SnSi2Ge3 (Cm), +2% (001) biaxial strain, out-of-plane dimension fixed / PET-OMAD-S (machine-learned potential) / lowest Γ-point phonon frequency excluding acoustic modes (imaginary reported as negative): 66.94 cm-1
AgBiOSe (P4/nmm), (110)-plane biaxial strain: -3% / DFT (LDA) / volume: 17.6 Å^3/atom
InPO4 (I-4) / MACE-MPA-0 (machine-learned potential) / bulk modulus B_0: 18 GPa [expt.: InPO4 (Cmcm): bulk modulus = 97 GPa (powder, synchrotron XRD in a diamond anvil cell)]
Y2GaC (R-3m) / DFT-PBEsol / volume: 20.5 Å^3/atom
PbIrF6 (R-3) / DFT-r2SCAN (remark: without LO-TO splitting) / highest optical phonon frequency at Γ: 607 cm-1
CoIrPt4 (C2/m) / DFT-r2SCAN / near-Fermi-level density of states (DOS, window half-width ≈ 0.4 eV): 0.971 states/eV per atom / spin polarization around the Fermi energy: -7.09 % / largest on-site spin moment: 2.280 μB / mixing energy relative to IrPt2 and CoPt2 in the Immm structure: -30.06 meV/atom
ordered Mg0.5Zn0.5S (R3m), (0001)-plane biaxial strain: -1.5% / DFT-r2SCAN / lattice parameter a: 3.842 Å / lattice parameter c: 19.36 Å / mass per unit volume: 3.096 g/cm3 / average distance from each atom to its closest neighbor: 2.350 Å / minimum first-shell coordination distance d_min of Mg: 2.393 Å / distance from Mg to its farthest first-shell neighbor: 2.446 Å
Pd3PtTe4 (C2/m) / PET-MAD-S 1.6 (machine-learned potential) / polycrystalline transverse sound velocity: 1.099 km s⁻¹ / Debye temperature derived from elastic moduli: 132.9 K
SrCaPBr (R3m) / PET-MAD-S 1.6+D3(BJ) (machine-learned potential) / bulk modulus B_0: 36 GPa
Fe3PbGe2 (P-6m2) / r2SCAN+rVV10 / enthalpy of formation: 0.16 eV per atom
ordered Sn0.1Si0.9 (I-4) / DFT-HSE06 / computed minimum direct band gap: 1.772 eV
Cs2ScAlTe4 (C2), (001)-plane biaxial strain: +1% / DFT-PBEsol / computed energy band gap: 1.91 eV
Fe2C (I4/mcm) / DFT-r2SCAN / net spin moment: 1.48 μB/atom [expt.: Fe2C (ε): saturation moment per atom = 1.15 μB]
CoNi3In4 (Im-3m) / r2SCAN+rVV10 / volume: 15.0 Å^3/atom
TaMoW2 (Fm-3m) / HSEsol (remark: doubtful) / Fermi-surface average of v_F: 9.453 10⁵ m/s
PtPdAgSb (F-43m) / DFT-r2SCAN / volume: 17.2 Å^3/atom
BaLaS2F (P4/nmm), (100)-plane biaxial strain: +1% / PET-OMat-S (machine-learned potential) / volume: 26.9 Å^3/atom
ordered Ba0.5Ca0.5N2 (C2) / DFT-HSE06 / volume: 15.7 Å^3/atom
ordered RhCd0.5Hg1.5 (Cmmm), +3% [010] uniaxial strain, lateral dimensions fixed / DFT-PBEsol / lowest Γ-point phonon frequency excluding acoustic modes (imaginary reported as negative): 55.03 cm-1
MgCd5S2Te4 (P3m1), at 3 gigapascals / DFT-r2SCAN / lowest Γ-point phonon frequency excluding acoustic modes (imaginary reported as negative): 15.92 cm-1
RePd2PtO6 (Cmmm) / DFT-PBEsol / volume: 11.2 Å^3/atom
CaCdNH (P6_3mc) / DFT-r2SCAN / static dielectric constant: 11.7
ZrSeTe (F-43m) / PET-OMAD-S (machine-learned potential) / volume: 27.5 Å^3/atom
Zn3Al (C2/m), -1% biaxial strain in the (010) plane / HISS (remark: doubtful: the k-mesh, or the interpolation on it, may be too coarse) / volume: 15.5 Å^3/atom
BiAlO2S (P4mm) / DFT-PBEsol / static dielectric constant: 26.7
NaBiHf2O6 (Imm2) / DFT-PBEsol (remark: without LO-TO splitting) / highest optical phonon frequency at Γ: 785 cm-1
Cd5S4Se (Cm) / DFT-HSE06 / volume: 26.1 Å^3/atom
kesterite Cu2ZnSnSe4 (I-4), -0.5% biaxial strain in the (100) plane / r2SCAN+rVV10 / volume: 22.7 Å^3/atom [expt.: unstrained Cu2ZnSnSe4 (I-42m): volume = 22.93 Å³/atom (diffraction)]
ordered Ba0.5Sr0.5HfO3 (R3) / DFT-PBEsol / lowest Γ-point phonon frequency excluding acoustic modes (imaginary reported as negative): 102.3 cm-1 / ⟨ε_∞⟩: 4.061 / zero-frequency electronic refractive index (directional average): 2.015 / optical anisotropy Δn (n_e − n_o): -0.085
4H-ZnS, +1% [0001] uniaxial strain, lateral dimensions fixed / DD-r2SCANH (remark: doubtful: the result may owe much to the strain of another method's geometry) / computed energy band gap: 3.67 eV [expt.: unstrained ZnS (4H, P63mc): band gap = 3.85 eV]
Hf3NbCN3 (I4mm) / DFT-HSE06 / near-Fermi-level density of states (DOS, window half-width ≈ 0.2 eV): 0.217 states/eV per atom
La2Rh2Ag (P2/m), -2.4% biaxial strain in the (001) plane / DFT-PBEsol (remark: doubtful: it relaxed to a cell whose proportions differ from the given one's by over 8%) / computed energy band gap: 0.00 eV